{"compound": "HfTiO4", "space_group": "C2/c, no. 15", "method": "DFT-r2SCAN", "mean atomic volume [Å³/atom]": 10.5}
{"compound": "AgBe2GaTe4", "space_group": "I-42m", "method": "HSE06+D3", "mean atomic volume [Å³/atom]": 25.0}
{"compound": "Mn8Fe6Si4Bi5", "space_group": "Cmmm, no. 65", "method": "DFT-r2SCAN", "mean atomic volume [Å³/atom]": 16.2}
{"compound": "cubic EuTiO3", "expt.": "volume = 11.91 Å³/atom (diffraction)", "method": "DFT-r2SCAN", "mean atomic volume [Å³/atom]": 11.9}
{"compound": "Ca2SiS4", "space_group": "Pnma, no. 62", "method": "r²SCAN+rVV10", "mean atomic volume [Å³/atom]": 24.4}
{"compound": "CaEr3Ir7Si7", "space_group": "P4/nmm", "method": "DFT-r2SCAN", "mean atomic volume [Å³/atom]": 16.8}
{"compound": "Ti9In4C6", "space_group": "P-3m1, no. 164", "method": "DFT-r2SCAN", "mean atomic volume [Å³/atom]": 14.0}
{"compound": "Pt5SnBi", "space_group": "I4/mmm", "method": "DFT-r2SCAN", "mean atomic volume [Å³/atom]": 17.6}